formula	space group	system	functional	remark	result	experimental value
hcp Hf	-	+2% (0001) biaxial strain	GGA-PBEsol	-	mean density of states in a window of roughly ±0.2 eV centred on E_F 0.768 states/eV per atom; Fermi-surface average of v_F 4.093 10⁵ m/s; orientationally averaged unscreened plasma frequency 4.318 eV; ab-plane unscreened plasma frequency 4.339 eV; ħω_p,c 4.275 eV; directionally averaged resistivity–mean free path product 13.33 10⁻¹⁶ Ω m²	-
Nb2ZrC3	P-3m1	same cell size and shape as Hf2ZrC3	optB88-vdW	-	mean density of states in a window of roughly ±0.2 eV centred on E_F 0.335 states/eV per atom	-
MoVC2	P-3m1	-	GGA-PBEsol	-	mean density of states in a window of roughly ±0.2 eV centred on E_F 0.718 states/eV per atom; Fermi-surface average of v_F 3.154 10⁵ m/s; orientationally averaged unscreened plasma frequency 5.049 eV; ab-plane unscreened plasma frequency 5.058 eV; ħω_p,c 5.033 eV; directionally averaged resistivity–mean free path product 7.266 10⁻¹⁶ Ω m²	-
B1 CdO	-	-	WC	doubtful	mean density of states in a window of roughly ±0.2 eV centred on E_F 0.044 states/eV per atom	-
L12 NbIr3	-	-	LDA	-	mean density of states in a window of roughly ±0.2 eV centred on E_F 0.389 states/eV per atom; Fermi-surface average of v_F 6.224 10⁵ m/s	-
Al	-	-	r²SCAN	-	mean density of states in a window of roughly ±0.2 eV centred on E_F 0.357 states/eV per atom; Fermi-surface average of v_F 15.30 10⁵ m/s; orientationally averaged unscreened plasma frequency 12.34 eV; directionally averaged resistivity–mean free path product 5.354 10⁻¹⁶ Ω m²	plasma energy = 14.75 eV (fcc, optical), product of resistivity and mean free path = 7.6 10⁻¹⁶ Ω m² (single crystal, by Fuchs' model, residual resistivity against thickness)
TiHfCAs	P3m1	-	r²SCAN	-	mean density of states in a window of roughly ±0.2 eV centred on E_F 0.677 states/eV per atom; Fermi-surface average of v_F 2.841 10⁵ m/s; orientationally averaged unscreened plasma frequency 3.551 eV; ab-plane unscreened plasma frequency 4.050 eV; ħω_p,c 2.244 eV; directionally averaged resistivity–mean free path product 13.35 10⁻¹⁶ Ω m²	-
LiAu5	F-43m	-	GGA-PBE	-	mean density of states in a window of roughly ±0.2 eV centred on E_F 0.202 states/eV per atom	-
NiAs-type NiSe	-	-	GGA-PBE	-	mean density of states in a window of roughly ±0.2 eV centred on E_F 0.657 states/eV per atom; Fermi-surface average of v_F 4.246 10⁵ m/s	-